DFT results

compound & symmetry & system & measured & functional & remark & result \\
\hline
InGaPAs & R3m & (0001) biaxial strain, ε = -0.75% & - & GGA-PBE & - & unit-cell parameter a 4.110 Å; unit-cell parameter c 20.35 Å; ρ 4.860 g/cm^3; mean nearest-neighbor separation 2.454 Å; shortest bond length from P to its first coordination sphere 2.380 Å; maximum first-shell P–neighbour separation r$_{max}$ 2.544 Å \\
B$_2$NP & Cm & +2.4% axial strain in the [001] direction & - & PBE+D3(BJ) & - & unit-cell parameter a 5.730 Å; lattice parameter b 2.743 Å; unit-cell parameter c 5.075 Å; ρ 2.857 g/cm^3; mean nearest-neighbor separation 1.618 Å; shortest bond length from N to its first coordination sphere 1.513 Å \\
Cs$_2$AgTaS$_4$ & Fddd & +3% axial strain in the [100] direction & Cs2AgTaS4 (Fddd): a = 5.976, b = 14.098, c = 24.61 Å (diffraction, on the paper's own axes) & GGA-PBEsol & - & unit-cell parameter a 6.054 Å; lattice parameter b 13.91 Å; unit-cell parameter c 24.33 Å; ρ 4.427 g/cm^3; mean nearest-neighbor separation 2.640 Å; shortest bond length from S to its first coordination sphere 2.288 Å \\
KNaH$_4$N$_2$ & Pm & - & - & LDA & doubtful & unit-cell parameter a 4.385 Å \\